Simulation summary

Q: What does PBEsol give for the (11-20) surface of InAlN2 (P3m1) (5.0 Å film)?
A: The electron affinity is 4.46 eV.

Q: What does LDA give for a two-dimensional structure of α-MoTe₂ (1 layer thick)?
A: The electron affinity is 3.91 eV.
In experiments on MoTe2 (P63/mmc), the electron affinity is 4.14 eV (film, 5.6 nm, UPS valence edge combined with the Tauc gap).

Q: What does HSE06 give for the zinc blende CdO(110) surface (slab thickness = 7.1 Å)?
A: The electron affinity is 4.83 eV.

Q: What does HSE06 give for the CuLaOSe(100) surface (P4/nmm, #129) (slab thickness = 4.0 Å)?
A: The electron affinity is 2.48 eV.

Q: What does LDA give for the Cd₂SeTe(112̄0) surface (P3m1, #156) (slab thickness = 4.5 Å)?
A: The electron affinity is 3.40 eV.

Q: What does PBE give for the (110) surface of zinc-blende InSb (F-43m) (11.7 Å film)?
A: The electron affinity is 4.03 eV.
As measured, the (110) surface of InSb (F-43m) has an electron affinity of 4.59 eV (single crystal, (110) face, photoelectric threshold minus gap).

Q: What does HSE06@PBE give for the (10-11) surface of Hf2P2S (P-3m1) (6.2 Å film)?
A: The electron affinity is 2.96 eV.

Q: What does PBE give for the GeSiCSn(112̄0) surface (P3m1, #156) (slab thickness = 3.7 Å)?
A: The electron affinity is 3.99 eV.

Task: estimate the PBEsol result for the (001) surface of rock-salt YN (Fm-3m) (12.3 Å film).
Answer: electron affinity 3.13 eV

Q: What does PBE give for the zinc blende GaAs(110) surface (slab thickness = 16.3 Å)?
A: The electron affinity is 4.19 eV.
Measurements on the (110) surface of GaAs (F-43m) find an electron affinity of 4.07 eV (single crystal, (110) face, photoelectric threshold minus gap).

Q: What does HSEsol give for the TiZrO₄(100) surface (I4̄m2, #119) (slab thickness = 7.8 Å)?
A: The electron affinity is 3.50 eV.

Q: What does HSE06 give for the (110) surface of anatase TiO2 (I41/amd) (4.0 Å film)?
A: The electron affinity is 3.54 eV.
In the lab, TiO2 (anatase, I41/amd) shows an electron affinity of 4.1 eV (conduction band minimum relative to vacuum).